When rock-salt lithium chloride is calculated with GW (G₀W₀@PBE), the theoretical smallest direct gap is 9.014 eV. Measurements on it find a band gap of 9.4 eV.
When In5SbAs4 (I-4m2) is calculated with PBE0, the theoretical smallest direct gap is 0.496 eV.
When NaLiGa2Se4 (C2221) (+0.5% uniaxial strain along [010]) is calculated with B3LYP, the theoretical smallest direct gap is 3.192 eV.
We ran DFT-PBE on zinc-blende beryllium oxide and found that its theoretical smallest direct gap is 7.463 eV. Experimentally, BeO (P63mc) has a band gap of 10.5 eV.
When CdSnO2 (P4mm) (on the lattice of MgSnO2) is calculated with HSE06@PBE, the theoretical smallest direct gap is 1.548 eV.
We ran r²SCAN0 on Sc4Al3N7 (R3m) and found that its theoretical smallest direct gap is 3.538 eV.
When GaAl2P3 (Cmc21) (Cmc21 order with 33% unlike pairs) is calculated with DFT (r2SCAN), the theoretical smallest direct gap is 2.154 eV.
When HfSnS4 (P-3m1) (-1.6% uniaxial strain along [11-20]) is calculated with HSE06@PBE, the theoretical smallest direct gap is 2.510 eV.